Calculated properties

Q: What does HSE06+D3 give for Cs7AsS2 (Immm)?
A: The computed least direct gap is 1.20 eV, the computed band gap with spin-orbit coupling is 1.04 eV, the density is 4.28 g/cm³ and the energy above competing phases is 47 meV/atom.

Task: estimate the HSE result for Al2GeO5 (Pnnm).
Answer: computed least direct gap 5.70 eV and computed band gap with spin-orbit coupling 5.70 eV

Task: estimate the HSE result for CaAgPO4 (Cmcm).
Answer: computed least direct gap 4.77 eV

Task: estimate the HSE06+D3 result for NH4Cu3W2S8 (R3m).
Answer: computed least direct gap 2.55 eV, computed band gap with spin-orbit coupling 2.42 eV, density 3.54 g/cm³ and energy above competing phases 162 meV/atom

Task: estimate the HSE result for VTlCl3 (P6_3/mmc).
Answer: computed least direct gap 3.55 eV and computed band gap with spin-orbit coupling 3.07 eV

Q: What does HSE give for Sr2BaGeO5 (I4/mcm)?
A: The computed least direct gap is 4.40 eV, the computed band gap with spin-orbit coupling is 4.40 eV, the density is 5.54 g/cm³ and the energy above competing phases is 13 meV/atom.

Task: estimate the HSE result for zeta-Nb2O5.
Answer: computed least direct gap 4.22 eV and computed band gap with spin-orbit coupling 4.07 eV
Experiment gives Nb2O5 (U3O8 type) a band gap of 3.3 eV. Experiment gives Nb2O5 (orthorhombic T-phase, Pbam) a band gap of 3.42 eV (powder, UV-vis spectroscopy).

Q: What does HSE give for inverse spinel SnCd2O4 (P4_122)?
A: The computed least direct gap is 2.16 eV and the computed band gap with spin-orbit coupling is 2.15 eV.

Task: estimate the HSE result for CeGeAsO6 (P312).
Answer: computed least direct gap 3.78 eV, computed band gap with spin-orbit coupling 3.76 eV, density 5.88 g/cm³ and energy above competing phases 33 meV/atom

Task: estimate the r²SCAN+rVV10 result for AgS2 (P-1).
Answer: computed least direct gap 1.19 eV

Task: estimate the HSE result for PbSnP2O8 (P2_1/c).
Answer: computed least direct gap 5.80 eV and computed band gap with spin-orbit coupling 5.51 eV

Task: estimate the r²SCANh result for CdCu16Sr7Si8Se32 (C2).
Answer: computed least direct gap 1.88 eV, density 4.94 g/cm³ and energy above competing phases 48 meV/atom